| Formula | Space group | Case | Method | Volume [Å³/atom] | expt. |
|---|---|---|---|---|---|
| Ni3Au3Sn2 | R-3m | +2% biaxial strain in the (10-10) plane | MACE-MPA-0 (machine-learned potential) | 17 | - |
| MgSnSeTe | P4/mmm | - | PBE | 27 | - |
| ordered PbS₀.₅Se₀.₅ | R-3m | (10-10)-plane biaxial strain: +1.2% | PET-OMAD-S (machine-learned potential) | 27 | - |
| LaAs | P63/mmc | started as NiAs type | PBEsol | 29 | LaAs (Fm-3m): volume = 28.72 Å³/atom (diffraction) |
| 2H-Ag | - | (0001)-plane biaxial strain: -2.4% | GFN1-xTB (tight binding) | 19 | unstrained Ag (P63/mmc): volume = 17.81 Å³/atom (diffraction) |
| In2NP | P3m1 | - | PET-MAD-S 1.6 (machine-learned potential) | 20 | - |
| Al2GaP3 | Cc | - | GFN1-xTB (tight binding) | 22 | - |
| MgCl₂ | Pnnm | - | PET-OMAD-S (machine-learned potential) | 21 | MgCl2 (P-3m1): volume = 22.68 Å³/atom (diffraction) |
| LaCsNF | R3m | - | PBE+D3(BJ) | 23 | - |
| PdCo₄ | Cmcm | +1.5% strain applied along the [100] axis | MEAM (force field) | 12 | - |
| PtNiPd₂Ge₄ | Pm | (100)-plane biaxial strain: -1.5% | SevenNet-l3i5 (machine-learned potential) | 16 | - |
| Ni₃Pd | P4/mmm | - | MEAM (force field) | 12 | - |
| ordered Sn₀.₅Ge₂.₅N₄ | Pm | (001)-plane biaxial strain: -1.2% | r2SCAN | 13 | - |
| tetragonal Ta₅Si₃ | - | - | PBE | 16 | volume = 15.44 Å³/atom (diffraction) |
| ReMoW₂Se₈ | Pm | -1.2% strain applied along the [100] axis | PBE+D3(BJ) | 20 | - |
| Ba2ZrTaO6 | P4/mmm | -1% uniaxial strain along [100] | MACE-MPA-0 (machine-learned potential) | 15 | - |
| FeMo₄Tb₉ | P6₃/mmc | - | PBE | 24 | - |
| NbMnNaO₄ | P4₃22 | - | PBE+U | 13 | - |
| NbW2ReS8 | P3m1 | - | PBE+D3(BJ) | 18 | - |
| Sb₂STe₂ | Cm | at 6 GPa | r2SCAN+D3(BJ) | 26 | - |
| MgLi₂Sb | P6₃/mmc | - | PET-MAD-S 1.6 (machine-learned potential) | 22 | - |
| Ag₅Sr | P6/mmm | - | PBEsol | 21 | volume = 21.47 Å³/atom (diffraction) |
| eta′-Sn₅Cu₆ | - | (001)-plane biaxial strain: -3% | LDA | 16 | unstrained Sn5Cu6 (C2/c): volume = 17.78 Å³/atom (diffraction) |
| SrPbBr4 | P4/nmm | at 4 GPa | rev-vdW-DF2 | 27 | - |